Calculations on monoclinic MgCd5S6 in Cm (ε_biax = -3.6% in the (010) plane) with DFT-r2SCAN yield an a of 6.895 Å, a cell parameter along the b axis of 12.87 Å, a c of 6.895 Å, a crystal density of 4.482 g/cm^3, a mean nearest-neighbour distance of 2.477 Å and a shortest Cd nearest-neighbour distance of 2.512 Å.
With DFT-r2SCAN, we obtain for trigonal LaScPd2Ga2 in P-3m1 an a of 4.457 Å, a c of 6.990 Å, a crystal density of 7.402 g/cm^3 and a mean nearest-neighbour distance of 2.757 Å.
With DFT-r2SCAN, we obtain for monoclinic CdN6 in C2 an a of 13.95 Å, a cell parameter along the b axis of 5.420 Å, a c of 5.435 Å, a crystal density of 3.255 g/cm^3, a mean nearest-neighbour distance of 1.315 Å and a lattice angle β of the conventional cell of 102.6 °. Experiment gives CdN6 (Pbca) a density of 3.24 g/cm³.
With DFT-PBEsol, we obtain for tetragonal Bi2O2Se in I4/mmm (at 10 GPa) an a of 3.781 Å, a c of 11.63 Å, a crystal density of 10.57 g/cm^3, a mean nearest-neighbour distance of 2.447 Å, a shortest O nearest-neighbour distance of 2.273 Å and a longest O bond length in the first coordination shell of 2.273 Å. In experiments on Bi2O2Se (tetragonal layered, I4/mmm) at ambient pressure, a = 3.88, c = 12.16 Å.
With DFT-r2SCAN, we obtain for hexagonal TiPdGe in P-62m an a of 6.593 Å, a c of 3.716 Å, a crystal density of 8.080 g/cm^3, a mean nearest-neighbour distance of 2.562 Å and a mean Pd–neighbor distance (4 nearest neighbors) of 2.502 Å. In experiments on TiPdGe (P-62m), a = 6.603, c = 3.7 Å (X-ray diffraction).
With DFT-PBEsol, we obtain for BaSrNiGa in R3m (at 2 GPa) an a of 4.188 Å, a c of 23.46 Å, a crystal density of 4.939 g/cm^3, a mean nearest-neighbour distance of 2.796 Å and an average nearest-neighbor distance at the 3-coordinate Ni site of 2.418 Å.
With DFT-r2SCAN, we obtain for rhombohedral Al4C3 (ε_biax = +2% in the (10-10) plane) an a of 3.328 Å, a c of 25.42 Å, a crystal density of 2.900 g/cm^3, a mean nearest-neighbour distance of 1.977 Å, a shortest Al nearest-neighbour distance of 1.943 Å and a longest Al bond length in the first coordination shell of 2.206 Å. In the lab, unstrained Al4C3 (9R, R-3m) shows a = 3.33, c = 24.89 Å (X-ray diffraction). In the lab, unstrained Al4C3 (R-3m) shows a density of 2.99 g/cm³ (specific gravity).
With DFT-r2SCAN, we obtain for orthorhombic InS in Pnnm (ε_biax = -0.5% in the (100) plane) an a of 4.756 Å, a cell parameter along the b axis of 10.60 Å, a c of 3.943 Å, a crystal density of 4.905 g/cm^3, a mean nearest-neighbour distance of 2.523 Å and a shortest S nearest-neighbour distance of 2.523 Å. In the lab, InS (Pnnm) shows a = 4.443, b = 10.642, c = 3.94 Å (diffraction, on the paper's own axes). In the lab, unstrained InS (orthorhombic, Pnnm) shows a density of 5.2 g/cm³ (298 K).